* ZrCo3B in Pm-3m, no. 221: BEEF-vdW volume 11.7 Å³ per atom
* B2 PdCu: HSE density of states within about 0.2 eV of the Fermi level 0.209 states/eV per atom, mean Fermi velocity 9.686 10⁵ m/s
* B5Al3P5As3 in P3m1, no. 156: GGA-PBEsol elastic Debye temperature 590.7 K
* CsK2BiF6 in R3, no. 146: GGA-PBEsol volume 21.8 Å³ per atom
* Mg3TlN in Pm-3m, no. 221: PET-OMAD-S (machine-learned potential) volume 16.6 Å³ per atom
* Ta2MoPd in P4/mmm, no. 123: PET-MAD-S 1.6 (machine-learned potential) shear modulus (Hill average) 64.50 GPa, Young's modulus (Hill average) 174.4 GPa, elastic constant C11 261.0 GPa, elastic constant C12 186.3 GPa, elastic constant C13 155.2 GPa, elastic constant C33 256.1 GPa
* RuIr5 in Cmmm: MACE-MPA-0 (machine-learned potential) formation energy -0.02 eV per atom
* SrGa2O4 (strontium gallate) in Pnma, no. 62: MACE-MPA-0 (machine-learned potential) volume 11.4 Å³ per atom [observed: SrGa2O4 (P21/c): volume 14.42 Å³/atom (diffraction)]
* K2GeMoN4 in I-4, no. 82: r²SCAN mean electron effective mass 1.12 electron masses
* NaGeH in P21/m, no. 11, at the lattice parameters of NaSnH: MACE-MPA-0 (machine-learned potential) (remark: without LO-TO splitting) highest zone-center phonon frequency 1602 cm⁻¹
* HfSnPtSe3S3 in P1: BEEF-vdW (remark: doubtful) mean electron effective mass 0.97 electron masses
* δ′-dititanium nitride, under biaxial strain of +2% in the (001) plane: DFT-LDA lowest optical phonon at the zone centre (negative if imaginary) 220.4 cm⁻¹
* ordered Mg2Si0.5Ge0.5O4 in F-43m, no. 216: r2SCAN+D3(BJ) (remark: doubtful: it includes the strain energy of another functional's geometry) formation energy -2.85 eV per atom
* In3SbTe2 (IST) in Immm, no. 71, under 2 GPa pressure: rev-vdW-DF2 lowest optical phonon at the zone centre (negative if imaginary) 40.41 cm⁻¹
* NaZrRhSn in F-43m, no. 216: GGA-PBEsol highest zone-centre vibration of the computed cell 294.3 cm⁻¹
* CsRbO in F-43m, no. 216: GGA-PBEsol static dielectric constant 12.9
* Hf4PtCo in P4/mmm: rMS-RPBEl net magnetic moment 0.15 μB per atom
* HfTe in I41md, no. 109: GGA-PBEsol highest zone-centre vibration of the computed cell 199.6 cm⁻¹
* CdPbSnS3 in Pmn21, no. 31: r²SCAN bulk modulus 41 GPa
* IrPdCuAl in F-43m, -0.5% uniaxial strain along [110]: GGA-PBEsol (remark: without LO-TO splitting) highest zone-center phonon frequency 303 cm⁻¹
* CsRb2I3 in P-3m1, no. 164: GGA-PBEsol static dielectric constant 5.4
* Ba2LuBiO6 in Fm-3m: r²SCAN calculated band gap 2.32 eV
* Pb2SnCl6 in R-3m, no. 166: r2SCAN+rVV10 (remark: without LO-TO splitting) highest zone-center phonon frequency 199 cm⁻¹
* Zr3PtSe8 in P-3m1: rVV10 volume 25.0 Å³ per atom